DFT results

At the DFT (PBEsol) level, InTi2 (I4/mmm) shows an atomic volume of 17.9 Å³/atom.

At the DFT (r2SCAN) level, Pb3SSeTe (C2/m) shows an atomic volume of 30.2 Å³/atom.

At the DFT (PBEsol) level, Ni2DyGe2 (I4/mmm) shows an atomic volume of 15.7 Å³/atom.

According to DFT (PBEsol), Mo2W6Cr (Immm) has an atomic volume of 15.2 Å³/atom.

Measurements on CuBiS2 (Pnma) find a volume of 21.81 Å³/atom (diffraction). According to DFT (r2SCAN), CuBiS2 (R-3m) has an atomic volume of 27.2 Å³/atom.

According to EAM (force field), Pd2Ni2Pt4Mg (Imm2) has an atomic volume of 14.5 Å³/atom.

According to PET-OMat-S+D3(BJ) (machine-learned potential), AlSc4YN6 (C2/m) has an atomic volume of 11.4 Å³/atom.

At the DFT (r2SCAN) level, Co8Si (I4/mmm) shows an atomic volume of 10.9 Å³/atom.

At the DFT (r2SCAN) level, AgCu7 (I4/mmm) shows an atomic volume of 12.2 Å³/atom.

According to DFT (r2SCAN), SnPo (F-43m) has an atomic volume of 48.4 Å³/atom.

According to PET-OMat-S+D3(BJ) (machine-learned potential), GaInS3 (Cc) has an atomic volume of 23.6 Å³/atom.

According to DFT (r2SCAN), Ni2Rh3Ir2 (P-1) has an atomic volume of 13.0 Å³/atom.